Li2IrZn (F-43m); optB86b-vdW; volume: 13.3 Å^3/atom
CuZnSe2 (R3m), biaxially strained by -2% in the (0001) plane; PBE; volume: 21.7 Å^3/atom
Pb2AlTaO6 (P4/mmm); PBEsol; volume: 12.2 Å^3/atom
cerium dioxide (CeO2) (I4_1/amd); r2SCAN; volume: 18.0 Å^3/atom [experimental value: CeO2 (Fm-3m): volume = 13.20 Å³/atom (diffraction)]
bcc chromium, under an applied pressure of 6 GPa; CHGNet 0.3.0 (machine-learned potential); volume: 11.4 Å^3/atom [experimental value: Cr (Im-3m) at ambient pressure: volume = 11.99 Å³/atom (diffraction)]
MgPtAgGa (F-43m); PBE; volume: 16.7 Å^3/atom
LaYAl2O6 (R32); r2SCAN; volume: 10.5 Å^3/atom
HfRhSi (P-62m); r2SCAN; volume: 15.6 Å^3/atom
cobalt disilicide (CoSi2) (I4/mmm); GFN1-xTB (tight binding); volume: 12.9 Å^3/atom [experimental value: CoSi2 (Fm-3m): volume = 12.87 Å³/atom (diffraction)]
Ta2Ir3Pt3B2 (P4mm); PBE; volume: 15.0 Å^3/atom
SrCaCd4Sb4 (P-3m1), biaxially strained by +1% in the (0001) plane; MACE-MPA-0 (machine-learned potential); volume: 30.9 Å^3/atom
LaNi2Ge2 (I4/mmm), uniaxially strained by -1% along [001]; PBEsol; volume: 16.8 Å^3/atom
La2ScFeO6 (R-3); r2SCAN; volume: 12.7 Å^3/atom
Mg4CBr4 (I4/mmm), under an applied pressure of 3 GPa; PBE; volume: 19.2 Å^3/atom
ZrPN3 (Amm2); r2SCAN; volume: 14.5 Å^3/atom
Al2TaNbO8 (Cm); PBE; volume: 12.3 Å^3/atom
In7P5As2 (R3m), biaxially strained by +1% in the (0001) plane; PBE; volume: 27.7 Å^3/atom
La2Pt3Pd3 (P-4m2), biaxially strained by +1% in the (100) plane; PET-OMAD-S (machine-learned potential); volume: 18.5 Å^3/atom
α-tungsten monoboride, biaxially strained by -1.6% in the (001) plane; PBEsol; volume: 10.1 Å^3/atom [experimental value: unstrained WB (I41/amd): volume = 10.27 Å³/atom (diffraction)]
Pb2SSe (P4/mmm), -1.2% biaxial strain in the (001) plane; PBE; volume: 28.0 Å^3/atom
InGa2N3 (P63mc), -1.5% biaxial strain in the (0001) plane; PET-MAD-S 1.6 (machine-learned potential); volume: 12.5 Å^3/atom
Hf2TiGeO8 (P2), -0.75% uniaxial strain along [001]; r2SCAN; volume: 12.3 Å^3/atom
Pd4GeSi (C2/m); MACE-MPA-0 (machine-learned potential) (remark: doubtful); volume: 16.3 Å^3/atom
alpha-BaSnP2O8, uniaxially strained by +1.6% along [001]; SevenNet-0+D3(BJ) (machine-learned potential); volume: 14.5 Å^3/atom [experimental value: unstrained BaSnP2O8 (C2/m): volume = 14.13 Å³/atom (293 K, diffraction)]
MoWO6 (P4/mmm), biaxially strained by +1.5% in the (001) plane; PBE; volume: 14.4 Å^3/atom
SnSiO4 (Pmn2_1), biaxially strained by +1.2% in the (001) plane; PET-MAD-S 1.6 (machine-learned potential); volume: 10.0 Å^3/atom
PbCdSSe (P-6m2), at 1.5 GPa; PBE+D3(BJ); volume: 30.5 Å^3/atom
Ta2VMoC2 (P3m1); r2SCAN; volume: 12.8 Å^3/atom
barium nickel fluoride (BaNiF4) (Cmc2_1); PBEsol; volume: 14.4 Å^3/atom [experimental value: volume = 14.59 Å³/atom (296 K, diffraction)]
MgHg2ZnO4 (Pmmm); PBE; volume: 13.0 Å^3/atom
InGaS3 (R3c); revPBE; volume: 21.6 Å^3/atom
Lu3V2Si3 (Cmcm); PBE; volume: 18.8 Å^3/atom